- BeScAlS4 (space group Pnma): r2SCANh volume 20 Å³/atom
- MnIr4 (space group I4/m): DFT-r2SCAN volume 14 Å³/atom
- Cs2CrI4 (space group P21/c): r2SCAN+rVV10 volume 46 Å³/atom
- caesium tetrachloroferrate(III) (space group Ama2): r2SCAN+U+rVV10 volume 31 Å³/atom [observed: CsFeCl4 (Pnma): volume 32.85 Å³/atom (diffraction)]
- Eu2YTaO6 (space group R-3): DFT-r2SCAN volume 14 Å³/atom
- WReB (space group Fmmm): DFT-r2SCAN volume 12 Å³/atom
- Ra2LaTaO6 (space group P-3m1): r2SCANh volume 20 Å³/atom
- YSc6NCl12 (space group R-3): r2SCAN+rVV10 volume 21 Å³/atom
- BaLu2O4 (space group Pnma): DFT-r2SCAN volume 15 Å³/atom
- CsCoO2 (space group Cc): r2SCAN+U volume 22 Å³/atom
- Na2TiO3 (space group C2/m): DFT-HSE06 volume 11 Å³/atom
- WIBr2 (space group Cmcm): r2SCAN+U volume 36 Å³/atom